Calculated properties

Within r2SCAN, In1 N2 Ti3 in P63/mmc is found to have an average volume per atom of 13 Å3/atom.
Within r2SCAN, Mg1 Pt6 Zr1 in P4/mmm is found to have an average volume per atom of 16 Å3/atom.
Within r2SCAN+U, perovskite TlCrO3 is found to have an average volume per atom of 11 Å3/atom.
Ca1 Mg1 O2 in R-3m was studied in r2SCAN, where its average volume per atom equals 11 Å3/atom.
B4 Ni1 Y1 in I4/mmm was studied in r2SCAN, where its average volume per atom equals 10 Å3/atom.
Bi7 Re1 Sb24 Se48 in Cm was studied in r2SCAN+rVV10, where its average volume per atom equals 28 Å3/atom.
B2 Fe1 In1 O6 in R-3 was studied in r2SCAN+U, where its average volume per atom equals 10 Å3/atom.
Within r2SCAN, Mg2 O3 Zn1 in P-3m1 is found to have an average volume per atom of 9 Å3/atom.
Al11 N24 Sb1 Sc12 in P1 (without spin polarization) was studied in HSE06, where its average volume per atom equals 12 Å3/atom.
Se4 Ti3 in P63/m was studied in r2SCAN+rVV10, where its average volume per atom equals 21 Å3/atom.
Within r2SCAN+rVV10, B6 Ba3 O16 Si2 in P-1 is found to have an average volume per atom of 11 Å3/atom. Experiment gives it a volume of 11.49 Å³/atom (298 K, diffraction).
Ge1 N1 V3 in Cmcm was studied in r2SCAN, where its average volume per atom equals 12 Å3/atom.
Within r2SCAN+U, As2 Ca1 O6 in P-31m (without spin polarization) is found to have an average volume per atom of 11 Å3/atom.
Within r2SCAN, NiTeO4 in P21/c is found to have an average volume per atom of 11 Å3/atom.
Bi1 Ni2 Sb1 in P-6m2 (without spin polarization) was studied in r2SCAN+rVV10, where its average volume per atom equals 18 Å3/atom.
Within r2SCAN+U, Cu8Mn7PdO16 in P-1 is found to have an average volume per atom of 12 Å3/atom.
C5 F1 Ti6 in C2/m was studied in r2SCAN, where its average volume per atom equals 10 Å3/atom.
Ni1 O6 V2 in C2/c was studied in r2SCAN+U, where its average volume per atom equals 13 Å3/atom. Experimentally, Ni1 O6 V2 (P-1) has a volume of 10.88 Å³/atom (diffraction).
Mo1 Zn4 Zr5 in P4/mmm was studied in r2SCAN, where its average volume per atom equals 19 Å3/atom.
Ca1 H2 Rh1 in P4/mmm was studied in r2SCAN, where its average volume per atom equals 11 Å3/atom.
Bi4 Li2 O12 Sr3 in P1 (without spin polarization) was studied in r2SCAN, where its average volume per atom equals 15 Å3/atom.
Ca1 Lu2 O4 in Pnma was studied in HSE06, where its average volume per atom equals 13 Å3/atom. In experiments on it, the volume is 13.29 Å³/atom (diffraction).
Ba1 Nb2 O6 in Pmma was studied in r2SCAN, where its average volume per atom equals 14 Å3/atom. Measurements on Ba1 Nb2 O6 (P21/c) find a volume of 13.86 Å³/atom (diffraction).
Within r2SCAN, Ba3 In1 N1 in C2/m is found to have an average volume per atom of 36 Å3/atom.
Ba15 Hf4 Mg1 O48 Ti12 in Cm was studied in HSE06, where its average volume per atom equals 13 Å3/atom.
Al1 O1 in Pnnm was studied in r2SCAN, where its average volume per atom equals 14 Å3/atom.
Within r2SCAN, Ga9 Ge1 Mn3 in P63/mmc is found to have an average volume per atom of 16 Å3/atom.
Ba8 Ca8 F56 Mo7 Po1 in P1 was studied in r2SCAN+U, where its average volume per atom equals 15 Å3/atom.
Ag2 Mg1 Si1 Te4 in I-42m was studied in HSE06, where its average volume per atom equals 31 Å3/atom.
Within r2SCAN+rVV10, I4 La1 Rb1 in C2/c is found to have an average volume per atom of 59 Å3/atom.
Ag16 Ru1 S16 Sn7 Te8 in P1 was studied in r2SCAN+rVV10, where its average volume per atom equals 26 Å3/atom.
Ca1 P3 in C2/m was studied in r2SCAN+rVV10, where its average volume per atom equals 20 Å3/atom.